B<sub>2</sub>NP (#156); PW91; density of states within about 0.4 eV of the Fermi energy: 0.030 states/eV per atom
aluminium; CHGNet 0.3.0 (machine-learned potential); incompressibility: 51 GPa; vs lab value: bulk modulus 70 GPa (approximate)
WMoN<sub>2</sub> (#194); PET-OMat-S (machine-learned potential); volume: 10.2 Å³ per atom
BaZrTe<sub>6</sub> (#38), -3% biaxial strain in the (001) plane; PBE+D3(BJ); volume: 29.0 Å³ per atom
Si<sub>2</sub>GeN<sub>4</sub> (#11), +2% uniaxial strain along [100], other dimensions held; GFN1-xTB (tight binding); calculated direct gap E<sub>g</sub>,dir: 3.548 eV
SrSn<sub>2</sub>As<sub>2</sub> (#166), -1.6% biaxial strain in the (0001) plane; revPBE+D3(BJ); volume: 26.3 Å³ per atom; vs lab value: unstrained SrSn2As2 (R-3m): volume 27.27 Å³/atom (diffraction)
tetragonal hafnium(IV) oxide; HSEsol; calculated direct gap E<sub>g</sub>,dir: 6.309 eV; vs lab value: HfO2 (phase not stated): smallest direct gap 5.9 eV
wurtzite SiGe (P63mc); DFT (LDA); polycrystalline longitudinal elastic wave velocity v<sub>l</sub>: 6.438 km/s; polycrystalline transverse sound velocity: 3.902 km/s; θ<sub>D</sub> from the mean sound velocity: 468.6 K
CoAu2AgSn4 (P2/m); DFT-PBEsol; a: 5.411 Å; cell parameter along the b axis: 4.154 Å; c-axis length: 7.348 Å; calculated density: 10.42 g/cm^3; average nearest-neighbor distance ⟨d<sub>NN</sub>⟩: 2.651 Å; conventional unit-cell parameter β: 91.64 °
KBiHf2O6 (Amm2), +4.5% biaxial strain in the (001) plane, other dimensions held; PET-OMAD-S (machine-learned potential); E<sub>strain</sub>: 58.97 meV/atom; average in-plane stress (tensile positive): 13.65 GPa
nickel, spins alternating (001) planes; DFT-PBEsol; bulk resistivity × MFP, c direction: 2.905 10⁻¹⁶ Ω m²; total energy minus that of the run with ferromagnetic starting moments: 56.63 meV per Ni atom
Be<sub>2</sub>RuPt (#123), at 4 GPa; CHGNet 0.3.0 (machine-learned potential) (remark: without LO-TO splitting); highest optical phonon frequency at Γ: 424 cm⁻¹
FeCo<sub>2</sub>CSn (#123), +1.5% biaxial strain in the (001) plane, other dimensions held; DFT-PBE; average nearest-neighbor distance ⟨d<sub>NN</sub>⟩: 2.109 Å; min. Fe–1NN distance: 1.947 Å; distance from iron to the furthest atom in its first coordination sphere: 1.947 Å
TaReSe<sub>3</sub>Te (#156), at 1.5 GPa; SCAN; magnetization M: 0.18 μ_B/atom
ErMg2 (P63/mmc); DFT-PBEsol; volume: 26.1 Å³ per atom; vs lab value: volume 25.20 Å³/atom (diffraction)
B2 AlRh (Pm-3m); optB88-vdW; average v<sub>F</sub>: 4.819 10⁵ m/s; Voigt–Reuss–Hill shear modulus: 86.63 GPa; Young's modulus (Voigt–Reuss–Hill average): 226.6 GPa; elastic tensor component C<sub>11</sub>: 286.2 GPa; elastic tensor component C<sub>12</sub>: 152.0 GPa; elastic tensor component C<sub>44</sub>: 102.8 GPa
HgMgSeTe (#160); PBE0; calculated direct gap E<sub>g</sub>,dir: 1.532 eV
CoB (Pnma), +2.4% uniaxial strain along [010], other dimensions held; DFT-PBE (remark: doubtful); density of states within about 0.2 eV of the Fermi energy: 0.204 states/eV per atom
Sn<sub>3</sub>TiS<sub>4</sub>Se<sub>4</sub> (#164); vdW-DF; CBM effective mass: 0.59 m_e
Mn2SSe (C2/m); DFT-PBEsol; largest local spin magnetic moment μ<sub>spin</sub>: 4.043 μ_B
SnGeO4 (Cmmm); DFT-PBE; calculated band gap E<sub>g</sub>: 0.31 eV
L12 scandium trialuminide (#221); PET-OMat-S (machine-learned potential); Voigt–Reuss–Hill shear modulus: 60.44 GPa; Young's modulus (Voigt–Reuss–Hill average): 146.0 GPa; elastic tensor component C<sub>11</sub>: 167.6 GPa; elastic tensor component C<sub>12</sub>: 41.36 GPa; elastic tensor component C<sub>44</sub>: 58.72 GPa; Poisson's ratio (Voigt–Reuss–Hill average): 0.208; vs lab value: shear modulus 68 GPa (L1_2, 298 K), Young's modulus 166 GPa (295 K), Poisson's ratio 0.201
ScMn3Ga7 (C2); DFT-PBE; volume: 16.1 Å³ per atom
In<sub>3</sub>AlAs<sub>4</sub> (#8), +2% uniaxial strain along [100]; PET-MAD-S 1.6+D3(BJ) (machine-learned potential); volume: 26.8 Å³ per atom